Simulation summary

| compound | symmetry | system | method | remark | result | experiment |
|---|---|---|---|---|---|---|
| Ga2AlAsSb2 | P3m1 | neutral Al vacancy, 24-atom cell | LDA | - | calculated gap between filled and empty levels 0.000 eV | - |
| HK | Fm-3m | - | GGA-PBEsol | - | lattice constant a 5.604 Å; density 1.514 g/cm³; mean distance to the nearest neighbour 2.802 Å; mean distance from K to its 6 nearest neighbours 2.802 Å | a = 5.708 Å (fcc), density 1.43 g/cm³ (B1) |
| CoMnNi$_{2}$ | Pmmm | - | GGA-PBEsol | not the ground state | volume 10.4 Å³/atom | - |
| Hf$_{2}$O$_{8}$TiV | P2/m | neutral vanadium-on-Hf antisite defect, calculated in a cell of 24 atoms | LDA | - | density of states within about 0.4 eV of the Fermi level 0.303 states/eV per atom; spin polarisation near the Fermi level 93.73 %; net spin moment of the cell 2.999 μB; largest spin moment on one atom 1.025 μB | - |
| MoS$_{4}$Zr | Pmma | neutral S vacancy (next to 1 Mo and 2 Zr), calculated in a cell of 24 atoms | PBE+D3(BJ) | - | mean outward shift of the defect site's first shell of neighbours 0.120 Å; largest shift of a host atom 0.324 Å | - |
| Pb3SiGe2C6 | P31m | neutral C vacancy (next to 1 Ge and 3 Pb), 36-atom cell | GGA-PBE | - | mean outward shift of the defect site's first shell of neighbours -0.122 Å; largest shift of a host atom 0.162 Å | - |
| Ga2Al3P3As2 | Cm | neutral As-on-Ga antisite (next to 2 As and 2 P), 30-atom cell, from the pure elements | revPBE+D3(BJ) | doubtful: it includes the strain energy of another functional's geometry | defect formation energy 2.23 eV | - |
| MoNbS$_{4}$ | P-6m2 | N incorporated on the S sublattice (next to 3 Nb), +3% equibiaxial strain parallel to (0001), N doping level 25% | SCAN | - | density of states within about 0.4 eV of the Fermi level 0.112 states/eV per atom | - |
| GeSe$_{4}$Sn$_{3}$Te$_{4}$ | - | 2D form | LDA | doubtful | work function 5.19 eV | - |
| CsI3 | Pnma | (001) surface, 10.1 Å film | r²SCAN | - | ionization energy 6.17 eV | - |
| trigonal BaSi$_{2}$ | - | neutral Ba self-interstitial, calculated in a cell of 54 atoms | PBE+D3(BJ) | - | density of states within about 0.4 eV of the Fermi level 0.343 states/eV per atom | - |
| AlGaN$_{5}$Y$_{3}$ | Cm | neutral Y vacancy (site 3 of 3), 30-atom cell, chemical potentials of the pure elements | vdW-DF-cx | doubtful: it includes the strain energy of another functional's geometry | defect formation energy 8.12 eV | - |
| CuGaSTe | R3m | neutral Te-on-S antisite defect, calculated in a cell of 28 atoms | GGA-PBEsol | - | mean outward shift of the defect site's first shell of neighbours 0.233 Å; largest shift of a host atom 0.252 Å | - |
| InAlPSb | R3m | (11-20) surface, 10.5 Å film | rev-vdW-DF2 | - | electron affinity 4.53 eV | - |
| MnAs | Pnma | (100) surface, 10.8 Å film | GGA-PBE | - | calculated band gap 0.00 eV | bulk MnAs (P63/mmc): band gap 0 eV (a metal, no gap) |
| C$_{3}$Nb$_{2}$Ta | Immm | neutral C vacancy (site 1 of 2), calculated in a cell of 30 atoms | GGA-PBE | - | mean outward shift of the defect site's first shell of neighbours 0.089 Å; largest shift of a host atom 0.107 Å | - |
| AlAs$_{3}$Ga$_{4}$P$_{2}$(100) surface | I-4m2 | 7.9 Å thick layer | HSE | - | calculated smallest direct gap 2.235 eV | - |
| HfZrSe2Te2 | P2/m | sheet, 1 layer | rVV10 | - | cleavage energy 0.40 J/m2 | - |
| SrCaNi4As4 | C2/m | (010) surface, 4.1 Å film | GGA-PBEsol | - | work function 4.01 eV | - |
| ordered AlP$_{0.5}$As$_{0.5}$(11-20) surface | R3m | 17.8 Å thick layer | GGA-PBEsol | - | surface energy 0.89 J/m2 | - |
| HfSeTe | - | neutral Se vacancy in a sheet, calculated in a cell of 36 atoms | GGA-PBEsol | - | calculated gap between filled and empty levels 0.000 eV | - |
| CdClI$_{3}$Rb$_{2}$ | Immm | - | GGA-PBEsol | - | density 4.175 g/cm³; mean distance to the nearest neighbour 3.044 Å; lattice constant a 5.271 Å; lattice constant b 5.817 Å; lattice constant c 18.15 Å; mean distance from Cl to its nearest neighbour 2.636 Å | - |
| Heusler AlCrFe$_{2}$ | - | neutral Fe-on-Al antisite defect, calculated in a cell of 32 atoms | GGA-PBEsol | doubtful | mean outward shift of the defect site's first shell of neighbours -0.023 Å; largest shift of a host atom 0.056 Å | - |
| Co$_{2}$In$_{9}$K | P6/mmm | neutral In vacancy (2-fold site), calculated in a cell of 24 atoms | GGA-PBE | - | mean outward shift of the defect site's first shell of neighbours 0.077 Å; largest shift of a host atom 0.169 Å | - |
| CdPb$_{10}$Te$_{12}$Zn | C2/m | - | HSE | doubtful: it includes the strain energy of another functional's geometry | energy of mixing from Pb5ZnTe6 and Pb5CdTe6 in the C2/m structure 0.014 meV/atom | - |
| La$_{3}$Mg | - | film with its surfaces parallel to the (111) planes, t ≈ 9 Å, outermost La atoms replaced with Pt | GGA-PBEsol | - | work function 4.02 eV | - |
| fcc Ir | - | neutral interstitial C atom, 27-atom cell, chemical potentials of the pure elements | GGA-PBEsol | doubtful: it includes the strain energy of another functional's geometry | defect formation energy 2.07 eV | - |
| InGaSeTe | P3m1 | sheet, 3 layers | HSE | - | calculated band gap 1.20 eV | - |
| InAlPAs | P3m1 | neutral As vacancy (site 3 of 3), 36-atom cell | r²SCAN | - | mean outward shift of the defect site's first shell of neighbours -0.224 Å; largest shift of a host atom 0.438 Å | - |
| ordered Cd$_{0.75}$Zn$_{0.25}$S | P-43m | neutral Cd self-interstitial, calculated in a cell of 32 atoms | r²SCAN | - | largest shift of a host atom 0.207 Å | - |
| Sb$_{2}$Ti(101) surface | I4/mcm | 8.8 Å thick layer | GGA-PBE | - | mean distance to the nearest neighbour 2.803 Å; distance between the film's outermost nuclei 7.290 Å; shortest distance between two atoms 2.773 Å | - |
| ordered Ga$_{0.5}$Al$_{0.5}$N(11-20) surface | P3m1 | 6.3 Å thick layer | vdW-DF | - | ionization energy 5.89 eV | - |